Formula	Space group	Case	Functional	Remark	Calculated minimum direct energy gap [eV]	observed
α-Si3N4	P31c	-2.4% biaxial strain in the (0001) plane, other dimensions held	PBEsol	-	4.922	unstrained Si3N4 (P31c): optical gap 5.6 eV (powder, diffuse reflectance edge)
elpasolite Cs2KInF6	Fm-3m	-	HSE06@PBE	-	7.704	-
gallium phosphide (GaP)	-	-1% (110) biaxial strain	GW (G0W0 from PBE)	-	2.857	unstrained GaP (F-43m): smallest direct gap 2.78 eV (E0 end point of the alloy series)
double perovskite cesium sodium yttrium chloride	-	-	rVV10	-	5.048	-
K3TaO8	I-42m	-	HSE06@PBE	-	5.779	-
MgZnTe2	P3m1	+2.4% biaxial strain in the (0001) plane, other dimensions held	GLLB-SC	-	2.147	-
CsPbBr2I	P4/mmm	+0.8% (100) biaxial strain	SCAN	-	1.562	-
diphosphorus trisulfide (P2S3)	Pnma	-	HSE06@PBE	-	1.355	-
M'-YTaO4	P2/c	started as Pc	r2SCAN	-	4.899	YTaO4 (C2/c): optical gap 5.0 eV (single crystal, absorption edge from Tauc plots of polarized transmittance)
CaF2	Fm-3m	+2.4% biaxial strain in the (001) plane	HSE06@PBE	-	9.411	unstrained CaF2 (Fm-3m): smallest direct gap 12.1 eV (far-UV reflectance)
Ga2AlP3	I-4m2	at the lattice parameters of Ga2AlAs3	r2SCAN	-	1.738	-
ordered Sn0.25Ge0.75S	Pm	-	PBE0@PBE	-	2.322	Sn0.25Ge0.75S (Pnma): smallest direct gap 1.43 eV (nanostructure, diffuse reflectance)
gallium antimonate (GaSbO4)	P3_121	-	PBE0@PBE	-	4.649	-
In2SeS	P-3m1	-3% biaxial strain in the (0001) plane	PBE+D3(BJ)	-	1.076	-
ordered MoS1.5Se0.5	P3m1	under uniaxial strain of -3% in the [1-100] direction	GW (G0W0 from LDA)	doubtful	1.837	-
ScAlNb2O8	Cm	at the lattice parameters of LuAlNb2O8	rSCAN	-	4.024	-
GeSb2SeTe3	R3m	under uniaxial strain of -2.25% in the [11-20] direction	r²SCAN+rVV10	-	0.180	-
Tl4Ga4S3Se5	P3m1	(0001) plane strained biaxially by +2%, remaining dimensions unchanged	r²SCAN+D3(BJ)	doubtful: the gap is so narrow that the bands may be crossed or inverted	0.122	-
LiNbO3-type magnesium titanate	R3c	-	PBEsol	-	3.652	MgTiO3 (geikielite, R-3): band gap 3.7 eV
NaIO2H2	Cmcm	-	LAK	-	3.043	-
Zn2TiSnO6	R3	+1.5% [0001] uniaxial strain, lateral dimensions fixed	vdW-DF2	-	2.910	-
YScTa2O8	P2	+0.8% (001) biaxial strain	PBEsol	-	4.153	-
ferroelectric cesium dihydrogen phosphate	-	-0.8% (001) biaxial strain	HSE06	-	7.298	-
TiHfO4	Pnc2	on the lattice of SnHfO4	PBE	-	2.788	-
barium titanate (BaTiO3)	Pm	(001) plane strained biaxially by +1.5%, remaining dimensions unchanged	PBE	-	2.796	unstrained BaTiO3 (P4mm): smallest direct gap 3.05 eV (298 K, optical absorption)
trigonal tellurium	-	under uniaxial strain of +3% in the [1-100] direction	PBE+D3	-	0.201	unstrained Te (P3121): band gap 0.33 eV (0 K)
BeZn4Te5	I-4m2	-	PBE	-	1.439	-
tin(IV) bromide (SnBr4)	P2_1/c	P = 2 GPa	HSE06@PBE	-	3.400	-
Ba2TiSiO6	Fm-3m	-	r²SCAN+D3(BJ)	-	2.648	-
SiSn	F-43m	-	PBEsol0	-	2.249	-
BeCl2	P-3m1	-	GW (G0W0 from PBE)	-	8.673	-
ScBa2NbO6	P4/mmm	-	B3LYP	-	2.238	-